DFT results

spinel Sc2ZnO4 was studied in r²SCAN, where its slope of ω(P) for the highest-energy phonon equals 5.2 cm-1/GPa, its Gruneisen parameter of the highest phonon mode equals 1.36, its lowest mode gamma of vibrations at 50 cm-1 or higher equals -1.1 and its bulk modulus equals 165 GPa.
Within r²SCAN, SrGeOSe2 in P212121 is found to have a slope of ω(P) for the highest-energy phonon of 8.5 cm-1/GPa, a Gruneisen parameter of the highest phonon mode of 0.26, a lowest mode gamma of vibrations at 50 cm-1 or higher of -0.7 and a bulk modulus of 24 GPa.
Within r²SCAN+U, V3Ba2O9 in P21 is found to have a slope of ω(P) for the highest-energy phonon of 4.3 cm-1/GPa, a Gruneisen parameter of the highest phonon mode of 0.23 and a bulk modulus of 49 GPa.
Within r²SCAN, Zr5Si4 in P41212 is found to have a slope of ω(P) for the highest-energy phonon of 4.6 cm-1/GPa, a Gruneisen parameter of the highest phonon mode of 1.61, a lowest mode gamma of vibrations at 50 cm-1 or higher of 1.14 and a bulk modulus of 140 GPa.
Within r²SCAN, Ga3CuAs2Se2 in P-4m2 is found to have a slope of ω(P) for the highest-energy phonon of 4.2 cm-1/GPa, a Gruneisen parameter of the highest phonon mode of 1.06, a lowest mode gamma of vibrations at 50 cm-1 or higher of -0.8 and a bulk modulus of 71 GPa.
Measurements on NbN (hexagonal epsilon-NbN, P63/mmc) find a bulk modulus of 360 GPa (powder, synchrotron XRD in diamond-anvil cell). Within r²SCAN, δ′-NbN in P63/mmc is found to have a slope of ω(P) for the highest-energy phonon of 3.1 cm-1/GPa, a Gruneisen parameter of the highest phonon mode of 1.58, a lowest mode gamma of vibrations at 50 cm-1 or higher of 1.36 and a bulk modulus of 333 GPa.
Ru2CaBa3O9 in P63/mmc was studied in r²SCAN, where its slope of ω(P) for the highest-energy phonon equals 7.3 cm-1/GPa, its Gruneisen parameter of the highest phonon mode equals 0.94, its lowest mode gamma of vibrations at 50 cm-1 or higher equals -2.0 and its bulk modulus equals 104 GPa.
Within r²SCAN, Zr3MgN4 in I4/mmm (remark: In frozen waves, with the same functional and other k-points, the mode nearest to the one at 174 cm⁻¹ lies at 200, so that frequency is doubtful) is found to have a slope of ω(P) for the highest-energy phonon of 4.4 cm-1/GPa, a Gruneisen parameter of the highest phonon mode of 1.92, a lowest mode gamma of vibrations at 50 cm-1 or higher of 1.37 and a bulk modulus of 239 GPa.
Within r²SCAN, gallium vanadate in C2/m is found to have a slope of ω(P) for the highest-energy phonon of 3.2 cm-1/GPa, a Gruneisen parameter of the highest phonon mode of 0.50 and a bulk modulus of 151 GPa.
Within r²SCAN, Sr2Nb2O7 in Cmc21 is found to have a slope of ω(P) for the highest-energy phonon of 4.4 cm-1/GPa, a Gruneisen parameter of the highest phonon mode of 0.51, a lowest mode gamma of vibrations at 50 cm-1 or higher of -0.1 and a bulk modulus of 99 GPa.
AuMn3N in Pm-3m was studied in r²SCAN, where its slope of ω(P) for the highest-energy phonon equals 7.2 cm-1/GPa, its Gruneisen parameter of the highest phonon mode equals 1.78, its lowest mode gamma of vibrations at 50 cm-1 or higher equals 1.13 and its bulk modulus equals 148 GPa.
Pd2B in Pnnm was studied in r²SCAN, where its slope of ω(P) for the highest-energy phonon equals 4.5 cm-1/GPa, its Gruneisen parameter of the highest phonon mode equals 1.44, its lowest mode gamma of vibrations at 50 cm-1 or higher equals 1.1 and its bulk modulus equals 184 GPa.
Within r²SCAN, bismuth copper oxytelluride in P4/nmm is found to have a slope of ω(P) for the highest-energy phonon of 6.9 cm-1/GPa, a Gruneisen parameter of the highest phonon mode of 1.38, a lowest mode gamma of vibrations at 50 cm-1 or higher of 0.97 and a bulk modulus of 75 GPa.
Within r²SCAN, SnGa2O4 in Ama2 is found to have a slope of ω(P) for the highest-energy phonon of 2.3 cm-1/GPa, a Gruneisen parameter of the highest phonon mode of 0.17, a lowest mode gamma of vibrations at 50 cm-1 or higher of -2.3 and a bulk modulus of 60 GPa.
Within r²SCAN, Ca5Ge3 in I4/mcm is found to have a slope of ω(P) for the highest-energy phonon of 6.5 cm-1/GPa, a Gruneisen parameter of the highest phonon mode of 1.12, a lowest mode gamma of vibrations at 50 cm-1 or higher of 0.0 and a bulk modulus of 41 GPa.
Chevrel-phase lanthanum molybdenum sulfide was studied in r²SCAN, where its slope of ω(P) for the highest-energy phonon equals 4.4 cm-1/GPa, its Gruneisen parameter of the highest phonon mode equals 0.85, its lowest mode gamma of vibrations at 50 cm-1 or higher equals 0.32 and its bulk modulus equals 84 GPa.
CrB-type scandium monosilicide was studied in r²SCAN, where its slope of ω(P) for the highest-energy phonon equals 6.0 cm-1/GPa, its Gruneisen parameter of the highest phonon mode equals 1.62, its lowest mode gamma of vibrations at 50 cm-1 or higher equals 1.17 and its bulk modulus equals 107 GPa.
Within r²SCAN, CrB-type AlZr is found to have a slope of ω(P) for the highest-energy phonon of 5.0 cm-1/GPa, a Gruneisen parameter of the highest phonon mode of 1.45, a lowest mode gamma of vibrations at 50 cm-1 or higher of 1.0 and a bulk modulus of 114 GPa.
Experimentally, Ti2GeC (P63/mmc) has a bulk modulus of 211 GPa (298 K, compression). Within r²SCAN, Ti2GeC MAX phase in P63/mmc is found to have a slope of ω(P) for the highest-energy phonon of 4.2 cm-1/GPa, a Gruneisen parameter of the highest phonon mode of 1.10, a lowest mode gamma of vibrations at 50 cm-1 or higher of 0.98 and a bulk modulus of 166 GPa.
AlFeCoO4 in P4122 was studied in r²SCAN+U, where its slope of ω(P) for the highest-energy phonon equals 4.5 cm-1/GPa, its Gruneisen parameter of the highest phonon mode equals 1.22, its lowest mode gamma of vibrations at 50 cm-1 or higher equals -0.7 and its bulk modulus equals 197 GPa.
Within r²SCAN, half-Heusler RuVSb is found to have a slope of ω(P) for the highest-energy phonon of 2.6 cm-1/GPa, a Gruneisen parameter of the highest phonon mode of 1.92, a lowest mode gamma of vibrations at 50 cm-1 or higher of 1.92 and a bulk modulus of 176 GPa.
Within r²SCAN, WTa3 in P4/mmm is found to have a slope of ω(P) for the highest-energy phonon of 1.5 cm-1/GPa, a Gruneisen parameter of the highest phonon mode of 1.82, a lowest mode gamma of vibrations at 50 cm-1 or higher of 1.1 and a bulk modulus of 227 GPa.
Within r²SCAN+rVV10, Zn3HgSe4 in Pmn21 is found to have a slope of ω(P) for the highest-energy phonon of 6.3 cm-1/GPa, a Gruneisen parameter of the highest phonon mode of 1.78, a lowest mode gamma of vibrations at 50 cm-1 or higher of -0.6 and a bulk modulus of 64 GPa.
Ni6Si2B in P-62m was studied in r²SCAN, where its slope of ω(P) for the highest-energy phonon equals 3.9 cm-1/GPa, its Gruneisen parameter of the highest phonon mode equals 1.54, its lowest mode gamma of vibrations at 50 cm-1 or higher equals 0.97 and its bulk modulus equals 231 GPa.
Within r²SCAN, Ga5P3Se3 in Pmm2 is found to have a slope of ω(P) for the highest-energy phonon of 6.9 cm-1/GPa, a Gruneisen parameter of the highest phonon mode of 1.06, a lowest mode gamma of vibrations at 50 cm-1 or higher of -0.4 and a bulk modulus of 59 GPa.
Ru2CaAs2 in I4/mmm was studied in r²SCAN, where its slope of ω(P) for the highest-energy phonon equals 3.2 cm-1/GPa, its Gruneisen parameter of the highest phonon mode equals 1.10, its lowest mode gamma of vibrations at 50 cm-1 or higher equals 0.8 and its bulk modulus equals 96 GPa.
Cd4HgS5 in R3m was studied in r²SCAN+rVV10, where its slope of ω(P) for the highest-energy phonon equals 6.4 cm-1/GPa, its Gruneisen parameter of the highest phonon mode equals 1.35, its lowest mode gamma of vibrations at 50 cm-1 or higher equals 0.8 and its bulk modulus equals 63 GPa.
Ta2La2O7F2 in C2/m was studied in r²SCAN, where its slope of ω(P) for the highest-energy phonon equals 7.8 cm-1/GPa, its Gruneisen parameter of the highest phonon mode equals 1.05, its lowest mode gamma of vibrations at 50 cm-1 or higher equals -1.52 and its bulk modulus equals 120 GPa.
Nb2TaO6 in P42/mnm was studied in r²SCAN, where its slope of ω(P) for the highest-energy phonon equals 5.3 cm-1/GPa, its Gruneisen parameter of the highest phonon mode equals 1.55, its lowest mode gamma of vibrations at 50 cm-1 or higher equals -11.7 and its bulk modulus equals 245 GPa.
TiP2S6 in Fdd2 was studied in r²SCAN, where its slope of ω(P) for the highest-energy phonon equals 12.0 cm-1/GPa, its Gruneisen parameter of the highest phonon mode equals 0.21, its lowest mode gamma of vibrations at 50 cm-1 or higher equals -0.2 and its bulk modulus equals 11 GPa.
Within r²SCAN+rVV10, FeGeAsO in P4/nmm (remark: In frozen waves, with the same functional and other k-points, the mode nearest to the one at 323 cm⁻¹ lies at 282, so that frequency is doubtful) is found to have a slope of ω(P) for the highest-energy phonon of 8.2 cm-1/GPa, a Gruneisen parameter of the highest phonon mode of 0.54, a lowest mode gamma of vibrations at 50 cm-1 or higher of -0.75 and a bulk modulus of 30 GPa.
When TiTe2 (P-3m1) is measured, the bulk modulus is 28.6 GPa (1T, CdI2-type trigonal, powder, high-pressure synchrotron XRD). 1T-titanium ditelluride was studied in r²SCAN+rVV10, where its slope of ω(P) for the highest-energy phonon equals 8.3 cm-1/GPa, its Gruneisen parameter of the highest phonon mode equals 0.87, its lowest mode gamma of vibrations at 50 cm-1 or higher equals 0.6 and its bulk modulus equals 28 GPa.